When Al2B2AsP3 [Pm, #6] is calculated with DFT (PBEsol), the volume is 16 Å³/atom.
When Ru5TaSi4 [P4/mmm, #123] is calculated with PET-MAD-S 1.6 (machine-learned potential), the volume is 13 Å³/atom.
We ran PET-OMAD-S (machine-learned potential) on Al4Ag [R-3m, #166] (uniaxially strained by -2% along [11-20]) and found that its volume is 16 Å³/atom.
Experimentally, RuBr3 (BiI3-type honeycomb, R-3) has an ordered moment of 0.74 μB (for Ru, 3 K, neutron powder diffraction). When RuBr3 [C2/m, #12] is calculated with WC, the largest local magnetic moment (spin contribution) is 0.697 μB.
We ran PET-OMat-S (machine-learned potential) on RbLiSnCl6 [P312] and found that its compression modulus is 13 GPa.
When CuPtMo2 [Pmm2, #25] is calculated with PET-OMat-S (machine-learned potential), the volume is 15 Å³/atom.
We ran hybrid DFT (HSE06) on RuV3 [Pm-3n, #223] (using the V3Co cell parameters) (remark: doubtful: the average over energy may be far from the value at the Fermi level itself, and can even change the other way) and found that its average DOS within approximately ±0.2 eV of the Fermi level is 0.540 states/eV per atom.
We ran DFT (PBEsol) on BiIn2SbS6 [Pmn21, #31] (under biaxial strain of +1.5% in the (100) plane, other dimensions fixed) (remark: without LO-TO splitting) and found that its highest optical phonon frequency at Γ is 304 1/cm.
We ran BLYP on Ba4SbCl5 [Immm, #71] and found that its computed direct band gap is 1.635 eV.
When ordered Na3GaAs1.5P0.5 [Cm, #8] is calculated with DFT (r2SCAN), the density is 3.088 g/cc, the mean nearest-neighbour (NN) spacing is 2.685 Å, the a is 14.97 Å, the unit-cell parameter b is 6.289 Å, the c lattice constant is 6.840 Å and the angle between the a and c axes of the conventional cell is 117.1 °.
We ran r2SCAN+D3(BJ) on V3S2Se3Te [Cm] and found that its largest local magnetic moment (spin contribution) is 1.064 μB.
When TiHf2S4Se2 [Cm, #8] is calculated with N12 (remark: doubtful: it includes the strain energy of another functional's geometry), the heat of formation is -1.3 eV/atom.
We ran SOGGA on MgBe3Se4 [P-43m] and found that its vL (polycrystal) is 5.351 km s⁻¹, its transverse elastic wave velocity in the polycrystal is 2.883 km s⁻¹ and its elastic Debye temperature θD is 359.4 K.
Experimentally, unstrained La2O2Se (P-3m1) has a volume of 20.44 Å³/atom (diffraction). When La2O2Se [I4/mmm, #139] ((001)-plane biaxial strain: +0.5%) is calculated with DFT (PBEsol), the volume is 20 Å³/atom.
Measurements on unstrained Ni3Pt (Cu3Au type, Pm-3m) find a saturation moment per atom of 0.415 μB (0 K, ordered state). We ran DFT (r2SCAN) on L12 Ni3Pt ((001)-plane biaxial strain: +0.5%) and found that its net magnetic moment μ is 0.7 μ_B/atom.
When MgSrSe2 [R-3m, #166] is calculated with PET-OMat-S (machine-learned potential), the elastic stiffness constant C44 is 30.52 GPa, the ν (Hill average) is 0.268, the vL (polycrystal) is 4.403 km s⁻¹, the transverse elastic wave velocity in the polycrystal is 2.479 km s⁻¹ and the elastic Debye temperature θD is 278.0 K.